DFT results

Mn4PdPt [Amm2], on the lattice of Mn4PdNi
functional: TASK
magnetic moment per atom: 2.4 μB/atom

Fe4BaO7 [P63/m], +2.25% uniaxial strain along [1-100]
functional: HSE12
remark: not the ground state
magnetic moment per atom: 1.7 μB/atom

MgFeCl6 [R-3], spins alternating (10-11) planes
functional: SOGGA
magnetic moment per atom: 0.0 μB/atom

Ni7Co3 [Amm2], +2% uniaxial strain along [100]
functional: DFT (PBEsol)
magnetic moment per atom: 0.9 μB/atom

vanadium disilicide (VSi2) [Fm-3m]
functional: DFT (PBEsol)
magnetic moment per atom: 0.4 μB/atom

WMnZn2O6 [P21/c]
functional: AK13
magnetic moment per atom: 0.5 μB/atom

FeCuBa2O3S [P4/nmm], -3.6% biaxial strain in the (100) plane
functional: r2SCAN meta-GGA
magnetic moment per atom: 0.6 μB/atom

CeFe2Al3 [P6/mmm]
functional: DFT (PBEsol)
remark: not the ground state
magnetic moment per atom: 0.5 μB/atom

Ni4PtFe3 [C2/m], -1.5% biaxial strain in the (010) plane
functional: r2SCAN meta-GGA
magnetic moment per atom: 1.5 μB/atom

Cs2MnCl5Br [I4mm], spins parallel
functional: PBEsol+U
magnetic moment per atom: 0.3 μB/atom

Ni2O3 [Cmcm]
functional: DFT (PBEsol)
magnetic moment per atom: 0.4 μB/atom

iron monoxide (FeO) [I4/mmm]
functional: r2SCAN+SOC
remark: not the ground state
magnetic moment per atom: 0.0 μB/atom

Pt5Mn4 [I4/mmm]
functional: DFT-LDA
magnetic moment per atom: 1.6 μB/atom

Ni3Pt2CoFe2 [Pmmm]
functional: AM05
magnetic moment per atom: 1.3 μB/atom

Pd6MnTi [P4/mmm], at 10 GPa
functional: DFT-LDA
magnetic moment per atom: 0.5 μB/atom

CoLiNaS2 [Cm]
functional: mBEEF
magnetic moment per atom: 0.0 μB/atom

Au7Ru [Fm-3m], on the lattice of RuIr7
functional: HSE06 hybrid DFT
magnetic moment per atom: 0.0 μB/atom

ilmenite nickel titanium trioxide
functional: HSE06 hybrid DFT
magnetic moment per atom: 0.0 μB/atom
expt.: saturation moment per atom = 0.446 μB (in a saturating field, 1.5 K, pulsed-field magnetisation)

CoPt2Sc [P4/mmm]
functional: PBEsol+SOC
magnetic moment per atom: 0.4 μB/atom

InAlGa2Mn2 [Pmm2], Pmm2 order with 100% unlike pairs
functional: DFT (PBEsol)
magnetic moment per atom: 0.5 μB/atom

Ta2Cr3Fe [R-3m]
functional: DFT (PBEsol)
magnetic moment per atom: 0.2 μB/atom

FeS6F2 [P-1], spins alternating (001) planes
functional: MS0
magnetic moment per atom: 0.0 μB/atom

CoPd7B4 [Amm2]
functional: v2-sregTM
magnetic moment per atom: 0.1 μB/atom

Co3Mn [P63/mmc], on the lattice of WCo3
functional: r2SCAN meta-GGA
magnetic moment per atom: 2.2 μB/atom
expt.: unstrained Co0.75Mn0.25 (alloy, Fm-3m): saturation moment per atom = 0.5 μB (magnetisation)

manganese(II) carbodiimide (MnCN2) [P63/mmc]
functional: r2SCAN+SOC
remark: not the ground state
magnetic moment per atom: 1.2 μB/atom

VHf2Se6 [C2/m]
functional: DFT-LDA
magnetic moment per atom: 0.1 μB/atom

Fe3CrNb2 [P63/mmc], -1.2% uniaxial strain along [0001]
functional: DFT (PBEsol)
magnetic moment per atom: 0.3 μB/atom

Ni5Pt7 [Pmm2], -2% biaxial strain in the (010) plane
functional: HSE12
magnetic moment per atom: 0.6 μB/atom

oxygen (O) [P41212], at 6 GPa
functional: r2SCAN+D3(BJ)
magnetic moment per atom: 1.0 μB/atom

Ti2IrCo [R-3m]
functional: BLYP
magnetic moment per atom: 0.0 μB/atom

NiSr3O4 [Pm-3m], on the lattice of Sr3PbO4
functional: LC-ωPBE
magnetic moment per atom: 0.2 μB/atom

IrFeCaGe2 [I-4m2]
functional: LAK
magnetic moment per atom: 0.6 μB/atom